According to PBE+D3(BJ), IrP4 [Immm] has an E_form of 0.0 eV atom⁻¹.
According to PBEsol+D3(BJ), LiGaSe2 [Ima2] (remark: doubtful: it includes the strain energy of another functional's geometry) has an E_form of -0.8 eV atom⁻¹.
According to DFT-PBEsol, Zn2Si [Fd-3m] has an E_form of 0.3 eV atom⁻¹.
According to MACE-MPA-0 (machine-learned potential), PbAl2HfO6 [I-42m] has an E_form of -2.7 eV atom⁻¹.
At the PET-OMat-S (machine-learned potential) level, Sn2CSi5 [Cmm2] shows an E_form of 0.3 eV atom⁻¹.
At the PBE+U level, K2GdCdSb2 [Pmc21] shows an E_form of -0.5 eV atom⁻¹.
According to PET-OMat-S (machine-learned potential), ScTl3C3 [P63/mmc] has an E_form of 1.0 eV atom⁻¹.
According to DFT (LDA), HfMo2N3 [P-3m1] has an E_form of -1.3 eV atom⁻¹.
Measurements on FeSi (P213) find a formation enthalpy of -78.5 kJ/mol (at 298 K, by metal solution calorimetry). According to SevenNet-l3i5 (machine-learned potential), B20 FeSi has an E_form of -0.6 eV atom⁻¹.
According to PET-MAD-S 1.6 (machine-learned potential), Al4Sb2AsP [P-42m] has an E_form of -0.4 eV atom⁻¹.
At the r²SCAN+D3(BJ) level, In2B2N3P [P3m1] shows an E_form of 0.3 eV atom⁻¹.
According to PBE+rVV10L, CsTlHBr [P4mm] (remark: doubtful: it includes the strain energy of another functional's geometry) has an E_form of -0.6 eV atom⁻¹.
According to DFT-PBEsol, Ta3AlC2 MAX phase has an E_form of -0.6 eV atom⁻¹.
At the r²SCAN+rVV10 level, CuAl5 [R-3c] (remark: doubtful: it includes the strain energy of another functional's geometry) shows an E_form of 0.0 eV atom⁻¹.
According to DFT-r2SCAN, HgCd4Te5 [I-4] has an E_form of -0.5 eV atom⁻¹.
According to SevenNet-l3i5 (machine-learned potential), Cu8Sb3As [P4mm] has an E_form of 0.0 eV atom⁻¹.
According to PET-OMAD-S (machine-learned potential), GaAl2NAs2 [P3m1] has an E_form of -0.4 eV atom⁻¹.
At the LAK level, GaSb3As4 [R3m] (remark: doubtful: it includes the strain energy of another functional's geometry) shows an E_form of 0.1 eV atom⁻¹.
At the DFT-PBE level, Pt3In5Al [P3m1] (remark: doubtful: it includes the strain energy of another functional's geometry) shows an E_form of -0.4 eV atom⁻¹.
In experiments on Zn3P2 (P42/nmc), the formation enthalpy is -165.3 kJ/mol (298 K). At the DFT-r2SCAN level, Zn3P2 [P-3m1] shows an E_form of -0.1 eV atom⁻¹.
According to DFT-PBE, Hf4Ni7Ge6 [Im-3m] has an E_form of -0.6 eV atom⁻¹.
According to PET-OMat-S (machine-learned potential), AuSb2GaTe5 [P-3m1] (P-3m1 order with 33% unlike pairs) (remark: doubtful: it includes the strain energy of another functional's geometry) has an E_form of -0.1 eV atom⁻¹.
When GaSb (F-43m) is measured, the formation enthalpy is -41.8 kJ/mol (298 K). At the PET-OMat-S (machine-learned potential) level, GaSb [P4/mmm] shows an E_form of 0.1 eV atom⁻¹.
At the DFT-PBEsol level, ThGa [R-3m] shows an E_form of -0.2 eV atom⁻¹.